PBE predicts that CoIn3 (space group P42/mnm) has a D(E) averaged from about 0.4 eV below to about 0.4 eV above E_F of 0.395 states/eV per atom. LDA predicts that rock-salt mercuric sulfide (initially in the B1 phase) has a D(E) averaged from about 0.4 eV below to about 0.4 eV above E_F of 0.387 states/eV per atom. B3LYP gives Ba2ScTaO6 (space group Pmm2) (-3% axial strain in the [100] direction) a calculated band gap of 3.38 eV. In experiments on unstrained Ba2ScTaO6 (Fm-3m), the band gap is 4.66 eV (powder, diffuse reflectance). PET-MAD-S 1.6 (machine-learned potential) gives B4Sb2AsP (space group P-42m) a Voigt–Reuss–Hill shear modulus of 105.5 GPa, a VRH Young's modulus of 247.5 GPa, an elastic modulus C11 of 229.8 GPa, an elastic modulus C12 of 75.11 GPa, an elastic modulus C13 of 70.75 GPa and an elastic modulus C33 of 242.6 GPa. PBE predicts that TiAlNb5Ru7 (space group Amm2) has a formation energy of -0.39 eV per atom. PBE gives Sr2GaSbO6 (space group Fm-3m) a calculated band gap of 1.16 eV. In the lab, Sr2GaSbO6 (B-site ordered tetragonal double perovskite, I4/m) shows a band gap of 3.83 eV (powder, 300 K, diffuse reflectance). PBEsol predicts that Rb4HCl3 (space group P4/mmm) has a formation energy of -1.53 eV per atom. PET-OMat-S (machine-learned potential) predicts that TaNb6N7 (space group R-3) (external pressure of 3 GPa) has a volume per atom of 10.9 Å^3/atom. WC predicts that MnFeCoNi5 (space group Pmm2) (+3.6% biaxial strain in the (001) plane) has a net spin moment of 1.33 Bohr magnetons per atom. SevenNet-l3i5 (machine-learned potential) predicts that MgZn3Se4 (space group P3m1) (remark: without LO-TO splitting) has a highest optical phonon frequency at Γ of 293 1/cm. PET-OMat-S (machine-learned potential) predicts that BaPbSn2O6 (space group P4/mmm) (at 15 GPa) has a volume per atom of 13.2 Å^3/atom. PBE gives SnTiO4 (space group I4_1md) a density of 5.466 g/cm^3, an average nearest-neighbor distance of 1.984 Å, a lattice constant a of 6.703 Å, a lattice parameter c of 6.235 Å and a mean bond length between the Sn site and its 6 nearest neighbours of 2.083 Å. MACE-MPA-0 (machine-learned potential) predicts that AgCuH2O2 (space group P-4m2) has a volume per atom of 10.5 Å^3/atom. r²SCAN+rVV10 gives SnSiO4 (space group R-3m) (at 4 GPa) a CBM effective mass of 0.59 m_e. LDA predicts that AgIn2 (space group Fm-3m) has a volume per atom of 22.5 Å^3/atom. In the lab, AgIn2 (I4/mcm) shows a volume of 22.17 Å³/atom (diffraction). PBEsol gives Ti7NiSi8 (space group Pm) (under biaxial strain of -0.75% in the (001) plane) a lattice constant a of 6.272 Å, a unit-cell parameter b of 3.602 Å, a lattice parameter c of 10.00 Å, a density of 4.548 g/cm^3, an average nearest-neighbor distance of 2.439 Å and a d_min(Ni–first shell) of 2.280 Å.